Calculated properties

rev-vdW-DF2 run on fangite (Tl3AsS4) finished: average volume per atom = 27.7 A^3/atom [experiment: volume = 27.39 Å³/atom (diffraction)]
rVV10 run on lead tetraborate in Pmn21, orthorhombic finished: formation enthalpy = -2.36 eV per atom [experiment: formation enthalpy = -2858 kJ/mol (298 K)]